| Compound | Symmetry | System | Theory | Remark | Result | observed |
|---|---|---|---|---|---|---|
| Ca2Hf5Be12 | R-3m | no spin | r2SCAN | - | cell volume per atom 15.3 Å^3/atom | - |
| Ba3NiSi | P-6m2 | - | r2SCAN+rVV10 | - | site magnetic moment (max.) 0.14 μB; J_s 0.07 T; ferromagnetic stabilization energy relative to the lowest competing magnetic order 140 meV per magnetic atom | - |
| LaGaSi | I41md | - | r2SCAN | - | crystallographic density D_x 5.84 g/cm³; formation energy with respect to competing phases -12 meV per atom; cohesive energy 4.62 eV per atom; density of states at the Fermi level 0.28 per eV per atom | - |
| AgBiI4 | P2/m | - | HSE06 | - | calculated minimum direct energy gap 1.89 eV | AgBiI4 (alloy, Fd-3m): smallest direct gap = 1.8 eV (film, UV-vis absorption) |
| Ba3Nd8CdPd4O20 | I4 | - | r2SCAN | 4f moments left out | net magnetic moment μ 0.00 Bohr magnetons per atom | - |
| K2CdF4 | Pbam | - | r2SCAN | - | calculated minimum direct energy gap 5.00 eV | - |
| UIrSi3 | I4mm | hydrogen interstitial defect | r2SCAN | - | single-atom hydrogen binding energy in the host -0.62 eV; volume occupied by a single inserted H atom 4.3 Å3; change in total magnetization of the cell upon insertion of one H atom 0.05 μB | - |
| Li4(SO4)S | I41/amd | - | r2SCAN | - | crystallographic density D_x 1.91 g/cm³; cohesive energy 4.15 eV per atom | - |
| RaPd2P2 | P4/mmm | (101) surface | r2SCAN | - | surface energy σ 0.83 J m⁻² | - |
| Na2WO4 | Fd-3m | - | DD-r2SCANH with spin-orbit coupling | - | DD-r2SCANH minimum direct gap minus fundamental gap 0.00 eV | - |
| Ti6Sn5 | P63/mmc | - | r2SCAN+rVV10 | - | crystallographic density D_x 6.97 g/cm³; formation energy with respect to competing phases -16 meV per atom; cohesive energy 4.70 eV per atom; density of states at the Fermi level 0.65 per eV per atom | - |
| tetragonal YOF | - | - | HSE06 | - | calculated band gap E_g 6.64 eV | YOF (R-3m): band gap = 7.2 eV (powder) |